DFT results

Q: What does PBEsol give for L12 PtPd3 [Pm-3m] (-3% biaxial strain in the (001) plane, other dimensions held) (remark: without LO-TO splitting)?
A: The top optical phonon is 260 cm⁻¹.

Task: estimate the r2SCAN result for Fr₂CuAgTiS₄ [No. 21] (+1% [010] uniaxial strain) (remark: without LO-TO splitting).
Answer: top optical phonon 419 cm⁻¹

Q: What does PBEsol give for In₃GaAs₃Sb [No. 6] (remark: without LO-TO splitting)?
A: The top optical phonon is 223 cm⁻¹.

Task: estimate the PBEsol result for HgCdC4N4S4 [I-4] (-3% uniaxial strain along [100]) (remark: without LO-TO splitting).
Answer: top optical phonon 2165 cm⁻¹
Experimentally, unstrained HgCdC4N4S4 (I-4) has a highest zone-centre phonon of 2120 cm⁻¹ (FTIR absorption).

Q: What does r2SCAN give for Sr₂MoWO₆ [No. 2] (remark: without LO-TO splitting)?
A: The top optical phonon is 717 cm⁻¹.

Task: estimate the r²SCAN+D3(BJ) result for ZnBiI [No. 63] (remark: without LO-TO splitting).
Answer: top optical phonon 191 cm⁻¹

Q: What does HISS give for Fr₄Na₄Te₃Se [No. 107] (+3% [110] uniaxial strain) (remark: without LO-TO splitting)?
A: The top optical phonon is 183 cm⁻¹.

Task: estimate the PBEsol result for Ta4AuC2P [P-6m2] (remark: without LO-TO splitting).
Answer: top optical phonon 665 cm⁻¹